compound  space group  case  theory  result  experiment
rock-salt zirconium(III) nitride  -  -1.6% biaxial strain parallel to (111)  LAK  atomic volume 12.2 Å^3/atom  unstrained ZrN (Fm-3m): volume = 11.99 Å³/atom (diffraction)
Pd3Sc2Y  P4/mmm  -  r²SCAN  heat of formation -0.92 eV per atom  -